Rb₂ScO₆Cl (space group Fm3̄m, no. 225)
functional: r²SCAN
volume: 11.9 Å3/atom

MgCdSnSe₃ (space group Cm, no. 8)
functional: r²SCAN
volume: 23.7 Å3/atom

HfZrO (space group P3m1)
functional: GGA-PBEsol
volume: 15.4 Å3/atom

Zn2Sn2Se3Te (space group Cm)
functional: LDA
volume: 25.3 Å3/atom

La₄Ni₄As₂SbP (space group Imm2, no. 44)
functional: vdW-DF2
volume: 23.0 Å3/atom

NaBaSF (space group P4/nmm), +3.6% uniaxial strain along [001]
functional: MACE-MPA-0 (machine-learned potential)
volume: 23.6 Å3/atom

SrCa₂Se₃ (space group P3̄m1, no. 164)
functional: optB88-vdW
volume: 27.7 Å3/atom

Ga₂O₃ (space group R3m, no. 160)
functional: r²SCAN
volume: 10.3 Å3/atom
experiment: Ga2O3 (C2/m): volume = 10.44 Å³/atom (273 K, diffraction)

Y2CoAl3 (space group Cm)
functional: r²SCAN
volume: 19.8 Å3/atom

BeMn₂O₃ (space group Imm2, no. 44)
functional: HSE
remark: not the ground state
volume: 10.9 Å3/atom

NbNiGe (space group P4/nmm, no. 129)
functional: GGA-PBEsol
volume: 14.0 Å3/atom

ZrW2AlC2 (space group P63/mmc)
functional: GGA-PBEsol
volume: 12.9 Å3/atom

BeCd₂S₃ (space group Cmc2₁, no. 36)
functional: r²SCAN
volume: 21.0 Å3/atom

paramontroseite VO2 (space group Pnma)
functional: HSE
volume: 10.7 Å3/atom
experiment: volume = 11.21 Å³/atom (diffraction)

Heusler NbRu₂Ga (space group Fm3̄m, no. 225)
functional: LDA
volume: 14.1 Å3/atom

BeMg2CdTe4 (space group Cm)
functional: r²SCAN
volume: 31.1 Å3/atom